DFT results

When ZrO2 (P21/c) at ambient pressure is measured, the band gap is 5.5 eV. r²SCAN predicts that ferroelectric orthorhombic ZrO2 (at a pressure of 7.5 GPa) has a calculated VBM–CBM gap of 4.47 eV.

MACE-MPA-0 (machine-learned potential) predicts that HfZr3Si4S4 [I4mm] has a heat of formation of -1.20 eV per atom.

GGA-PBEsol gives CsCl-type MnHg [Pm-3m, cubic] a net spin moment of 0.00 Bohr magnetons per atom.

PET-OMat-S+D3(BJ) (machine-learned potential) predicts that Hf2 S6 Zr1 [C2/m, monoclinic] (-4.5% (001) biaxial strain, out-of-plane dimension fixed) has a strain energy Es of 37.36 meV atom⁻¹ and a direction-averaged in-plane stress σip (positive for tension) of -6.864 GPa.

When SiO2 (amorphous) is measured, the electron mass is 0.5 m_e (film, tunnelling effective mass, thermally grown thin oxide, Fowler-Nordheim tunnelling). GGA-PBE predicts that pyrite-type SiO2 [Pa-3] (at 8 GPa) has an average electron effective mass of 0.36 m₀.

GGA-PBE predicts that Ge3 Ni6 Si3 Ti1 [P-6m2, hexagonal] (remark: doubtful: it includes the strain energy of another functional's geometry) has a heat of formation of -0.37 eV per atom.

GGA-PBE predicts that Cs1 K1 O12 Os4 [I-4m2, tetragonal] has a density of states within about 0.4 eV of the Fermi energy of 0.532 states/eV per atom.

LDA gives cubic K2SnBr6 [Fm-3m] a calculated VBM–CBM gap of 0.74 eV.

PBE+D3(BJ) gives Ga1 Ge2 Si1 [P1, triclinic] (P1-type order, 50% pairs of dissimilar atoms) (remark: doubtful) a density of states within about 0.4 eV of the Fermi energy of 0.338 states/eV per atom.

r²SCAN predicts that Al3 N8 Ta3 [Pm, monoclinic] (remark: doubtful) has an average electron effective mass of 3.00 m₀.

r²SCAN gives Hf1 O5 W1 [Pmn21, orthorhombic] (+2% (100) biaxial strain, out-of-plane dimension fixed) an average electron effective mass of 0.87 m₀.

GGA-PBEsol predicts that Al1 Ga1 Ti2 [P4/mmm, tetragonal] has a density of states within about 0.2 eV of the Fermi energy of 0.819 states/eV per atom and a ⟨vF⟩ of 3.490 10⁵ m/s.

When unstrained ZnS (P63mc) is measured, the volume is 19.81 Å³/atom (diffraction). PET-MAD-S 1.6 (machine-learned potential) gives wurtzite ZnS (-2% biaxial strain parallel to (0001)) a cell volume per atom of 19.1 Å³/atom.

HSE06@PBE gives Mg1 Se2 Sr1 [R-3m, rhombohedral] (+0.75% biaxial strain parallel to (0001)) a calculated direct gap Eg,dir of 3.200 eV.

RPBE predicts that Sc1 Ta1 [P4/mmm, tetragonal] has a density of states within about 0.2 eV of the Fermi energy of 1.141 states/eV per atom and a ⟨vF⟩ of 3.493 10⁵ m/s.

PET-OMat-S (machine-learned potential) predicts that Mn2RhGa [P4/mmm] has a heat of formation of -0.17 eV per atom.

GGA-PBEsol gives C1 Ca3 Te1 [Pm-3m, cubic] (uniaxial strain ∥ [001]: -2.25%) (remark: without LO-TO splitting) a highest Γ-point phonon frequency of 414 cm^-1.

HSE06@PBE gives Ge3 N8 Si3 [Cc, monoclinic] (+1.2% biaxial strain parallel to (001)) a calculated direct gap Eg,dir of 4.500 eV.

SevenNet-0 (machine-learned potential) predicts that B1 Co2 [I4/mcm, tetragonal] (+2% biaxial strain parallel to (001)) has a strain energy Es of 7.120 meV atom⁻¹ and a direction-averaged in-plane stress σip (positive for tension) of 6.090 GPa.

Experimentally, HfC (Fm-3m) has a bulk modulus of 242 GPa (B1 NaCl, 298 K). LDA gives rock-salt HfC a B0 of 271 GPa.

PET-OMat-S (machine-learned potential) gives Ir1 Ni7 Si8 [Cm, monoclinic] (+1% biaxial strain parallel to (001)) a cell volume per atom of 12.6 Å³/atom.

In the lab, unstrained NiFe (P4/mmm) shows a volume of 11.49 Å³/atom (diffraction). GGA-PBEsol gives L10 NiFe [P4/mmm] (-1% biaxial strain in the (001) plane) a cell volume per atom of 10.7 Å³/atom.

GGA-PBEsol gives ilmenite-type ZnGeO3 [R-3, rhombohedral] a cell volume per atom of 9.9 Å³/atom.

PET-OMAD-S (machine-learned potential) predicts that TaSiC2 [R3m] has a lowest optical-branch frequency at the BZ center (negative for an imaginary mode) of 139.5 cm^-1.

GGA-PBEsol predicts that Ba1 O6 Sr1 Ti2 [P4/mmm, tetragonal] (+1.5% biaxial strain parallel to (100)) (remark: doubtful) has a directionally averaged hole effective mass (harmonic mean) of 1.167 m₀.

GGA-PBEsol gives Al1 Ga2 Sc1 Se6 [R3, rhombohedral] a mass density of 5.241 g cm⁻³, an average nearest-neighbor distance of 2.535 Å, a lattice parameter a of 6.539 Å, a c lattice constant of 17.59 Å and an average distance from the Se site to its 4 nearest neighbors of 2.613 Å.

Experiment gives Pd (Fm-3m) a volume of 14.71 Å³/atom (diffraction). GGA-PBE gives Pd [I4/mmm, tetragonal] a cell volume per atom of 15.6 Å³/atom.

GGA-PBEsol predicts that HfZrW2Mo2 [Imm2] has a maximum distance from Zr to its first-shell neighbors of 3.273 Å.

MACE-MPA-0 (machine-learned potential) gives Be3CdS2Te2 [R3m] a C44 of 24.30 GPa.

Measurements on C (Fd-3m) find a volume of 5.67 Å³/atom (303 K, diffraction). PBE+D3(BJ) predicts that diamond (C) has a cell volume per atom of 5.6 Å³/atom.

LDA predicts that GeSi2 [Imma] (at 3 GPa) (remark: without LO-TO splitting) has a highest Γ-point phonon frequency of 523 cm^-1.

LDA gives LiScAs2O7 [C2] an average electron effective mass of 0.58 m₀.